SrCu2GeSe4 [Ama2]
functional: r2SCAN
bulk over shear modulus: 1.86
longitudinal sound speed: 3.91 km/s
transverse sound speed: 2.19 km/s
mean sound speed: 2.44 km/s
Debye temperature: 252 K
minimum lattice thermal conductivity: 0.56 W/(m K)
observed: Debye temperature 240 K (polycrystal, calorimetric, Cp/T against T^2)

YCrMoO6 [P-31c, #163]
functional: r²SCAN+U
bulk over shear modulus: 2.28
longitudinal sound speed: 7.14 km/s
transverse sound speed: 3.76 km/s
mean sound speed: 4.20 km/s
Debye temperature: 545 K
minimum lattice thermal conductivity: 1.5 W/(m K)

Mg5Ga5Al2 [C2/m]
functional: r2SCAN
remark: metallic, and in good metals electrons carry most of the heat
bulk over shear modulus: 2.79
longitudinal sound speed: 4.65 km/s
transverse sound speed: 2.29 km/s
mean sound speed: 2.57 km/s
Debye temperature: 287 K
minimum lattice thermal conductivity: 0.72 W/(m K)

Cu6InO8Cl [Fm-3m, #225]
functional: r2SCAN
remark: metallic, and in good metals electrons carry most of the heat
bulk over shear modulus: 3.05
longitudinal sound speed: 6.38 km/s
transverse sound speed: 3.05 km/s
mean sound speed: 3.43 km/s
Debye temperature: 448 K
minimum lattice thermal conductivity: 1.3 W/(m K)

La8AsP3Se4 [R-3m]
functional: r²SCAN+rVV10
remark: metallic, and in good metals electrons carry most of the heat
bulk over shear modulus: 1.77
longitudinal sound speed: 4.75 km/s
transverse sound speed: 2.70 km/s
mean sound speed: 3.00 km/s
Debye temperature: 294 K
minimum lattice thermal conductivity: 0.61 W/(m K)

Cr3NiRh4 [I4/mmm, #139]
functional: r2SCAN
remark: metallic, and in good metals electrons carry most of the heat
bulk over shear modulus: 1.73
longitudinal sound speed: 5.91 km/s
transverse sound speed: 3.38 km/s
mean sound speed: 3.75 km/s
Debye temperature: 473 K
minimum lattice thermal conductivity: 1.3 W/(m K)

Hf2Al3 [P4/m]
functional: r2SCAN
remark: metallic, and in good metals electrons carry most of the heat
bulk over shear modulus: 1.39
longitudinal sound speed: 5.26 km/s
transverse sound speed: 3.19 km/s
mean sound speed: 3.52 km/s
Debye temperature: 400 K
minimum lattice thermal conductivity: 0.94 W/(m K)

Sr2Ca3LaTe6 [C2/m, #12]
functional: r²SCAN+rVV10
remark: metallic, and in good metals electrons carry most of the heat
bulk over shear modulus: 1.64
longitudinal sound speed: 3.96 km/s
transverse sound speed: 2.30 km/s
mean sound speed: 2.55 km/s
Debye temperature: 235 K
minimum lattice thermal conductivity: 0.46 W/(m K)

Ca(HSeO3)2·H2O [P-1]
functional: r2SCAN
bulk over shear modulus: 1.69
longitudinal sound speed: 4.29 km/s
transverse sound speed: 2.47 km/s
mean sound speed: 2.74 km/s
Debye temperature: 359 K
minimum lattice thermal conductivity: 0.99 W/(m K)

Mg6HfS8 [Fm-3m, #225]
functional: r2SCAN
bulk over shear modulus: 1.46
longitudinal sound speed: 6.21 km/s
transverse sound speed: 3.71 km/s
mean sound speed: 4.11 km/s
Debye temperature: 459 K
minimum lattice thermal conductivity: 1.1 W/(m K)

Ni2ZnB [C2/m, #12]
functional: r2SCAN
remark: metallic, and in good metals electrons carry most of the heat
bulk over shear modulus: 2.57
longitudinal sound speed: 6.00 km/s
transverse sound speed: 3.04 km/s
mean sound speed: 3.40 km/s
Debye temperature: 472 K
minimum lattice thermal conductivity: 1.5 W/(m K)

La2Cu3ZnGa4 [P-4m2]
functional: r2SCAN
remark: metallic, and in good metals electrons carry most of the heat
bulk over shear modulus: 1.98
longitudinal sound speed: 4.57 km/s
transverse sound speed: 2.51 km/s
mean sound speed: 2.80 km/s
Debye temperature: 314 K
minimum lattice thermal conductivity: 0.76 W/(m K)

BaLaBS4 [P21/m, #11]
functional: r2SCAN
bulk over shear modulus: 1.99
longitudinal sound speed: 4.25 km/s
transverse sound speed: 2.33 km/s
mean sound speed: 2.60 km/s
Debye temperature: 271 K
minimum lattice thermal conductivity: 0.61 W/(m K)

Ba2IrO4 [P4/mmm]
functional: r2SCAN
bulk over shear modulus: 1.88
longitudinal sound speed: 4.04 km/s
transverse sound speed: 2.26 km/s
mean sound speed: 2.51 km/s
Debye temperature: 279 K
minimum lattice thermal conductivity: 0.66 W/(m K)

Y2PdAl3 [P63/mmc, #194]
functional: r2SCAN
remark: metallic, and in good metals electrons carry most of the heat
bulk over shear modulus: 1.56
longitudinal sound speed: 5.84 km/s
transverse sound speed: 3.43 km/s
mean sound speed: 3.80 km/s
Debye temperature: 421 K
minimum lattice thermal conductivity: 0.97 W/(m K)

ZrNbO4 [C2/m]
functional: r2SCAN
bulk over shear modulus: 3.66
longitudinal sound speed: 7.12 km/s
transverse sound speed: 3.18 km/s
mean sound speed: 3.59 km/s
Debye temperature: 444 K
minimum lattice thermal conductivity: 1.3 W/(m K)